First-principles data

At the r2SCAN level, Fe5SiB2 [I4/mcm] shows an energy of formation of -0.27 eV per atom. According to HSE06, Zr3N4 [Pnma] has a calculated least direct gap of 1.98 eV and a calculated band gap with spin-orbit coupling of 1.98 eV. Experimentally, it has a band gap of 1.8 eV (optical absorption). Experimentally, Zr3N4 (cubic Th3P4 type, I-43d) has a band gap of 1.6 eV (direct; spectroscopy combined with theory, soft X-ray spectroscopy). At the r2SCAN level, Hf4C3N [C2/m] shows a volume of 12.3 Å³ per atom. According to Boltzmann equation in the hybrid HSE06, YNiF5 [C2/c] has a share of the lattice thermal conductivity that is tunnelling between modes at 300 K by the Boltzmann equation in HSE06 of 12.32 % and a mean width of the phonons, as a share of their frequency, at 300 K by the Boltzmann equation in HSE06 of 3.35 %. At the r2SCAN level, ordered Cd0.5Zn0.5Te [I-42d] shows a lattice thermal conductivity along a at 300 K by the Boltzmann equation in r2SCAN of 5.66 W/(m K), a lattice thermal conductivity along b at 300 K by the Boltzmann equation in r2SCAN of 5.66 W/(m K), a lattice thermal conductivity along c at 300 K by the Boltzmann equation in r2SCAN of 5.20 W/(m K), a free path beyond which half of the heat is carried at 300 K by the Boltzmann equation in r2SCAN of 150.5 nm, a mean lattice thermal conductivity with one isotope of each element at 300 K by the Boltzmann equation in r2SCAN of 5.59 W/(m K) and a share of the heat-carrying phonons' scattering that is by four-phonon collisions at 300 K by the Boltzmann equation in r2SCAN of 18.3 %. When Cd0.5Zn0.5Te (alloy, F-43m) is measured, the thermal conductivity is 2.473 W/(m K) (295 K, photopyroelectric diffusivity and effusivity). At the r²SCAN0, of the electrons alone, at long wavelengths level, double perovskite Ba2InTaO6 shows a birefringence of 0.000 and a refractive index of 1.990. According to r2SCAN, Sc2Zr3N4 [R-3m] has a density of 5.91 g/cm³, a cohesive energy of 6.73 eV/atom and a states at Fermi level of 0.444 per eV per atom. According to r2SCAN, Ho4SeS2 [R-3m] has a density of 8.13 g/cm³, an energy above competing phases of 4 meV/atom and a states at Fermi level of 0.34 per eV per atom. According to r2SCAN, TbFe6Al6 [Immm] has a density of 5.90 g/cm³, an energy above competing phases of 2 meV/atom and a states at Fermi level of 0.45 per eV per atom. At the PBEsol level, TaMoN [P4/nmm] shows a net moment of 0.00 μB per atom. At the phonons alone in r²SCAN, at 300 K level, Nd2RhCu [P2_1/m] shows a mean free path of electrons at 300 K in r2SCAN of 4.4 nm. According to r2SCAN, Sm2Pd2In [P4/mbm] (remark: 4f moments left out) has a net moment of 0.00 μB per atom. At the r²SCAN+rVV10 level, a (013) slab of TiSCl [Pmmn] shows a surface energy of 0.27 J/m². According to Boltzmann equation in r²SCAN+rVV10, Zn3BeTe4 [P-43m] has a share of the lattice thermal conductivity that is tunnelling between modes at 300 K by the Boltzmann equation in r2SCAN of 0.91 %, a ratio of the best direction's lattice thermal conductivity to the worst's at 300 K by the Boltzmann equation in r2SCAN of 1.00, a lattice thermal conductivity in its worst direction at 300 K by the Boltzmann equation in r2SCAN of 16.45 W/(m K), a mean width of the phonons, as a share of their frequency, at 300 K by the Boltzmann equation in r2SCAN of 0.67 %, a mean lattice thermal conductivity at 300 K by the Boltzmann equation in r2SCAN of 16.45 W/(m K) and a mean lattice thermal conductivity in r2SCAN with dispersion forces at 300 K in grains of 20 nm of 2.83 W/(m K). At the r²SCAN+rVV10 level, a (102) slab of LaCuTeS [P2_1/c] shows a surface energy of 0.72 J/m². At the r²SCAN+U+rVV10 level, MnVO4 [Imma] shows a share of the heat-carrying phonons' scattering that is by four-phonon collisions at 300 K by the Boltzmann equation in r2SCAN+U of 7.5 %, a free path beyond which half of the heat is carried at 300 K by the Boltzmann equation in r2SCAN+U of 29.7 nm and a share of the lattice thermal conductivity in r2SCAN+U with dispersion forces at 300 K that is left in grains of 50 nm of 58.3 %. According to Boltzmann equation in r²SCAN, chalcopyrite MgSiAs2 [I-42d] has a share of the lattice thermal conductivity that is tunnelling between modes at 300 K by the Boltzmann equation in r2SCAN of 0.60 %, a ratio of the best direction's lattice thermal conductivity to the worst's at 300 K by the Boltzmann equation in r2SCAN of 1.02, a lattice thermal conductivity in its worst direction at 300 K by the Boltzmann equation in r2SCAN of 20.94 W/(m K), a mean width of the phonons, as a share of their frequency, at 300 K by the Boltzmann equation in r2SCAN of 0.53 % and a mean lattice thermal conductivity in r2SCAN at 300 K of 21.08 W/(m K). According to r2SCAN, a (110) slab of ordered Ta0.5Nb0.5O2 [C2/m] has a surface energy of 1.10 J/m². According to r2SCAN, Ga2AlP3 [I-4m2] has a density of 3.52 g/cm³, an energy above competing phases of 3 meV/atom and a cohesive energy of 3.83 eV/atom. According to r2SCAN, a (11-22) slab of Sc2Fe3Si [P6_3/mmc] has a surface energy of 2.03 J/m². According to r²SCAN+rVV10, Dy3Se2 [R-3m] has a density of 8.33 g/cm³, an energy above competing phases of 2 meV/atom and a states at Fermi level of 0.49 per eV per atom. At the r²SCAN+rVV10 level, K2SnP2S6 [P-3] shows a net moment of 0.00 μB per atom. According to Meep, on r²SCAN with the gap of HSE06, double perovskite Sr2TbRuO6 has a wire-grid extinction ratio at 365 nm of 6.3 dB and a wire-grid transmittance at 365 nm of 81 %. According to r²SCAN+rVV10, half-Heusler ZrCoBi has an energy of formation of -0.43 eV per atom.